First-principles data

r²SCAN+rVV10 run on S6Sn5 (C2/m, no. 12) finished: calculated E_gap = 0.0 eV
G0W0 with spin-orbit coupling run on GaO3Sc (P63cm, no. 185) finished: calculated E_gap = 5.5 eV
G0W0 with spin-orbit coupling run on ScIn(BO3)2 (R-3) finished: calculated E_gap = 6.8 eV
GW (G0W0 from r²SCAN) run on Al5O6(BO3) (Cmc21), start: r²SCAN finished: calculated E_gap = 8.3 eV
DFT-HSE06 run on AsNOTh2 (P3m1, no. 156) finished: calculated E_gap = 1.5 eV
DFT-r2SCAN run on Ca2FeN2 (C2/m, no. 12) finished: calculated E_gap = 0.6 eV
DFT-r2SCAN run on Er2OsTc3 (P63/mmc, no. 194) (remark: 4f levels left out) finished: calculated E_gap = 0.0 eV
DFT-HSE06 run on wurtzite TeZn finished: calculated E_gap = 2.3 eV [experiment: TeZn (P63mc): band gap = 2.3 eV (nanostructure, micro-photoluminescence of single nanowires at room temperature)]